With rigid-ion Morse (force field), we obtain for Sr3Ni2O5 (Immm) (under biaxial strain of -1.2% in the (100) plane) (remark: doubtful: it relaxed to a cell whose proportions differ from the given one's by over 8%) an energy relative to the unstrained cell of 3.919 meV/atom and a mean in-plane stress, positive in tension of -3.682 GPa.

Calculations on Mg2YPO6 (Cc) with DFT (PBE) yield a mean distance from the P site to its 6 nearest neighbours of 1.870 Å.

With HSE06@PBE, we obtain for rutile GeO2 (P42/mnm) (+1.6% biaxial strain in the (001) plane, other dimensions held) a computed band gap of 3.53 eV. In the lab, unstrained GeO2 (rutile, P42/mnm) shows a band gap of 4.6 eV (single crystal, spectroscopic ellipsometry).

With PET-OMat-S (machine-learned potential), we obtain for TiNbN2 (P2/m) (+1.6% biaxial strain in the (001) plane) an energy relative to the unstrained cell of 5.929 meV/atom and a mean in-plane stress, positive in tension of 5.790 GPa.

Calculations on PdAg3Au2Sn2 (Pm) with DFT (PBE) yield a density of states within about 0.2 eV of the Fermi level of 0.311 states/eV per atom.

With PET-OMat-S (machine-learned potential), we obtain for Au4N3Cl3 (C2) (+1% uniaxial strain along [010]) a volume of 19.9 Å³ per atom.

Calculations on V3Ni20B6 (Fm-3m) with DFT (PBE) yield an energy of formation of -0.31 eV per atom.

With GFN1-xTB (tight binding), we obtain for ordered Ga0.875Al0.125P0.375As0.625 (Cm) ([001] axis strained uniaxially by +3%) an energy relative to the unstrained cell of 5.520 meV/atom and a uniaxial stress, positive in tension of 2.558 GPa.

With HSE06@PBE, we obtain for a sheet of GeSb2Se2Te2 (remark: doubtful: the step to a band edge, which was taken from another method's bands, may not hold here) a computed band gap of 0.95 eV.

With DFT (PBE), we obtain for Pb4HgSnSe6 (P-3m1) a density of 7.859 g/cm³, a mean distance to the nearest neighbour of 3.037 Å, a lattice constant a of 4.333 Å, a lattice constant c of 21.08 Å and a mean distance from the Se site to its 6 nearest neighbours of 3.058 Å.

With PBE+U, we obtain for Cs3GdCl6 (Fm-3m) a net moment of 0.70 μB per atom.

Calculations on WTiO4 (Cmmm) ([001] axis strained uniaxially by +1%) with DFT (PBEsol) yield a lattice constant a of 6.611 Å, a lattice constant b of 6.834 Å, a lattice constant c of 2.867 Å, a density of 7.581 g/cm³, a mean distance to the nearest neighbour of 1.971 Å and a shortest distance from W to its first shell of neighbours of 1.953 Å.

Calculations on ordered GaP0.875As0.125 (R3) (under biaxial strain of +2% in the (0001) plane) with DFT (PBEsol) yield an energy relative to the unstrained cell of 7.302 meV/atom and a mean in-plane stress, positive in tension of 3.201 GPa.

With PET-OMAD-S+D3(BJ) (machine-learned potential), we obtain for SnSSe (Cm) (+2.4% biaxial strain in the (100) plane) an energy relative to the unstrained cell of 5.852 meV/atom and a mean in-plane stress, positive in tension of 1.652 GPa.

With DFT (PBEsol), we obtain for MgZn5O6 (P3m1) a volume of 11.8 Å³ per atom.

With DFT (PBE), we obtain for MgAg2In (Fm-3m) a bulk modulus of 68 GPa.

Calculations on LaScTa2O8 (Cm) (ε_biax = +1.5% in the (001) plane, all other strains zero) with DFT (PBEsol) yield an energy relative to the unstrained cell of 4.985 meV/atom and a mean in-plane stress, positive in tension of 3.895 GPa.

Calculations on MgZn3O4 (P3m1) (-2.4% biaxial strain in the (0001) plane) with PBE+D3(BJ) yield a computed smallest direct gap of 1.358 eV. When MgZn3O4 (alloy, P63mc) is measured, the band gap is 3.83 eV (film, optical absorption).

With DFT (PBE), we obtain for Ti3C2F (P-4m2) a density of states within about 0.2 eV of the Fermi level of 0.832 states/eV per atom.

Calculations on ordered Cd0.5Zn0.5WO4 (P2) ([010] axis strained uniaxially by +3%) with DFT (PBEsol) yield a mean electron mass of 1.55 electron masses.

Calculations on Sn3N4 (P31c) with HSE06@PBE yield a computed band gap of 1.41 eV. As measured, Sn3N4 (γ, spinel, Fd-3m) has a band gap of 1.6 eV (direct, approximate).

Calculations on LiBiO3 (lithium bismuthate) (R-3c) with SevenNet-l3i5 (machine-learned potential) (remark: without LO-TO splitting) yield a top optical phonon of 603 cm⁻¹.

Calculations on ordered Mg0.625Cd0.375S (P222) with DFT (PBEsol) yield a volume of 23.3 Å³ per atom.

With DFT (PBEsol), we obtain for ordered Hf0.5Zr0.5O2 (Pmmn) (under biaxial strain of -1% in the (001) plane) a mean electron mass of 0.92 electron masses.